- Ba2SnPbZr4O12 (space group Amm2): DFT-PBEsol formation enthalpy -2.99 eV/atom
- TiTaCN (space group R3m), neutral antisite N on the C sublattice (NC), 28-atom cell: r2SCAN+SOC N(E) within ~0.4 eV of E_F 0.331 states/eV per atom
- Tl2InGaSe4 (space group I-42m): DFT-PBEsol mixing enthalpy with respect to I4/mcm TlInSe2 and I4/mcm TlGaSe2 1.179 meV atom⁻¹
- Ga7AlP3As5 (space group Pm): DFT-PBEsol formation enthalpy -0.36 eV/atom
- copper indium sulfide (space group P6_3/mmc), substitutional Ge impurity at the In site (GeIn), 1 in 8: DFT-PBE (remark: doubtful: it includes the strain energy of another functional's geometry) substitutional energy 1.26 eV
- GaB5As6 (space group Cm), substitutional Ge impurity at the As site (GeAs) (site 5 of 6), 1 in 18: DFT-PBEsol (remark: doubtful: it includes the strain energy of another functional's geometry) substitutional energy 0.58 eV
- Al3Ag (111) surface (space group Pm-3m), 4.7 Å film: PET-MAD-S 1.6 (machine-learned potential) specific surface energy 0.80 J/m2
- Mn2FeCo (space group Immm): MEAM (force field) volume per atom 11.8 Å³/atom
- Rb2PdC2 (11-20) surface (space group P-3m1), 5.3 Å film: revPBE theoretical E_gap 0.62 eV [measured: Rb2PdC2 (P-3m1): optical gap = 2.77 eV (at the absorption edge's inflection point, at an unstated temperature, by diffuse reflectance, on a powder)]
- GeSiO4 (space group P21), (001) surface, 21.4 Å film: HSE06@PBE valence band maximum below the vacuum level 9.54 eV
- lead bromide, substitutional Sb impurity at the Pb site (SbPb) in a sheet, 25% Sb: DFT-PBE net spin magnetic moment per cell 1 μB, largest local spin magnetic moment μ_spin 0.380 μB
- Fe2PCl, 2D form: DFT (LDA) (remark: doubtful) work function 5.59 eV
- spinel cadmium aluminum selenide: PET-MAD-S 1.6 (machine-learned potential) volume per atom 22.9 Å³/atom [measured: CdAl2Se4 (I-4): volume = 25.20 Å³/atom (diffraction)]
- B1 lutetium monosulfide (110) surface, 5.6 Å film: DFT-PBEsol specific surface energy 1.22 J/m2
- Li4Pt4ZnGa7 (space group Fd-3m), far pair: DFT-PBE (remark: doubtful: it includes the strain energy of another functional's geometry) defect–defect interaction energy (negative if attractive) 0.017 eV
- TaW (space group P2/m): PET-OMat-S (machine-learned potential) volume per atom 17.1 Å³/atom
- GaVC2 (11-20) surface (space group P6_3mc), 8.2 Å film: revPBE (remark: doubtful: it includes the strain energy of another functional's geometry) specific surface energy 1.64 J/m2
- Ge2Sc2Se2Te3 (010) surface (space group Cm), 11.4 Å film: PET-MAD-S 1.6 (machine-learned potential) specific surface energy 0.16 J/m2
- GeSiCSn (space group P3m1): DFT-PBEsol length of lattice vector a 3.704 Å, unit-cell parameter c 6.171 Å
- Zr2Ti2CrN5 (010) surface (space group Immm), 6.5 Å film: DFT (r2SCAN) N(E) within ~0.2 eV of E_F 0.329 states/eV per atom, spin polarization around the Fermi energy 2.78 %, largest local spin magnetic moment μ_spin 3.167 μB
- Ba2CaOsO6 (space group Fm-3m), (110) surface, 6.0 Å film: DFT-PBE average distance from each atom to its closest neighbor 2.120 Å, film thickness t from the outermost nuclear positions 5.070 Å, shortest interatomic distance 1.813 Å
- Pb4TeSe3 (space group Pm-3m): DFT (LDA) bulk modulus K 57 GPa
- SnSi4 (space group C2/m), substitutional Ga impurity at the Si site (GaSi) (site 4 of 4), 1 in 24: DFT-PBE length of lattice vector a 6.957 Å, length of lattice vector b 4.019 Å, unit-cell parameter c 16.80 Å, average distance from the dopant site to its 4 nearest neighbors 2.503 Å, atomic volume change ΔΩ/Ω_0 0.171 %
- Sr2HfSiO6 (110) surface (space group Fm-3m), 5.5 Å film: HSE06@PBE theoretical E_gap 3.04 eV
- PtNiGeSi (110) surface (space group P4mm), 7.1 Å film: PET-OMat-S (machine-learned potential) specific surface energy 0.55 J/m2
- HfZr3N4 (space group P-3m1): DFT-PBE (remark: doubtful: it includes the strain energy of another functional's geometry) formation enthalpy -1.74 eV/atom
- 4H hexagonal silver, substitutional Au dopant (AuAg) (site 2 of 2), 2.78% Au: DFT-PBEsol (remark: doubtful) N(E) within ~0.4 eV of E_F 0.274 states/eV per atom
- Ca3BN3 (space group P4/mmm), (110) surface, 12.5 Å film: SevenNet-0+D3(BJ) (machine-learned potential) specific surface energy 0.77 J/m2
- antimony selenide, 2D form: HSE06+D3(BJ) theoretical E_gap 1.03 eV
- BeGePAs (space group R3m): PET-OMat-S (machine-learned potential) Voigt–Reuss–Hill shear modulus 47.90 GPa, E_VRH 117.6 GPa, elastic stiffness c11 138.7 GPa, elastic stiffness c12 44.90 GPa, elastic stiffness c13 31.72 GPa, elastic stiffness c33 152.8 GPa
- Pb2SeS (space group P4/mmm): DFT (r2SCAN) volume per atom 28.2 Å³/atom
- Zn2PBr (space group R3m), As substituting for P, under +1% of biaxial strain in the (0001) plane (on the ordered crystal's own axes), 1 in 7: DFT-PBE theoretical energy gap between occupied and unoccupied states 0.000 eV, theoretical width of the largest electronic gap close to E_F 0.210 eV